formula  space group  functional  modulus of elasticity in shear [GPa]  Young's modulus [GPa]  experiment
Ti24N31  #12  r²SCAN  134  313  -
AuCa  #62  r²SCAN  22  58  -
zirconium tungstate  #2  r2SCAN+rVV10  57  137  -
PtPdCo  #164  r²SCAN  84  223  -
Ni2ZrY  #11  r²SCAN  30.2  82.7  -
CdAl8B14  P-6m2  r²SCAN  78  200  -
Au3PdMo7V  #105  r²SCAN  53  149  -
Ti4NiMg3O12  #148  r²SCAN  94  242  -
AlBe2SbTe2  #44  r2SCAN+rVV10  37  92  -
PtRu3  #187  r²SCAN  148  384  -
MoNb4O13  #1  r²SCAN  68  179  -
Hf10InLa6Se6S20  #12  r²SCAN  20  50  -
RbGa3  I-4m2  r2SCAN+rVV10  30  72  -
KLiPt3Zn2Al3  P4/nmm  r2SCAN+rVV10  22  57  -
NbMo2C2O2  P-3m1  r²SCAN  50  128  -
Be2B2O5  #46  r²SCAN  82  208  -
La2BC  #12  r²SCAN  17  44  -
Hf5Sb3  #140  r²SCAN  68  174  -
Ag2GeTeS2  #44  r2SCAN+rVV10  12  35  -
SnGaY2  #11  r²SCAN  49  120  -
BaLaAu3Zn  P21/m  r²SCAN  18  48  -
LuNaO2  #166  r²SCAN  66  162  -
Co3LaKGe3  #129  r2SCAN+rVV10  17  40  -
ThTe3  P21/m  r2SCAN+D4  13  34  -
TiZr4HfMg2N8  #139  r²SCAN  179  431  -
B-diniobium pentoxide  -  r2SCAN+rVV10  65  166  Nb2O5 (P2/m): shear modulus = 58.5 GPa (polycrystal, 295 K, sonic resonance); Nb2O5 (phase not stated): Young's modulus = 150 GPa (ceramic, 293 K, hot pressed, approximate value)
BeZnO2  #122  r²SCAN  89  229  -
Na12V4O17  #6  r²SCAN  18  47  -
tetragonal strontium tungsten oxide  -  r2SCAN+rVV10  37  95  -
MgPb2Cl6  #147  r2SCAN+rVV10  11  29  -
SnIn2ZnSb4  #121  r2SCAN+rVV10  24  63  -
In7Pd16La6  #225  r²SCAN  28  78  -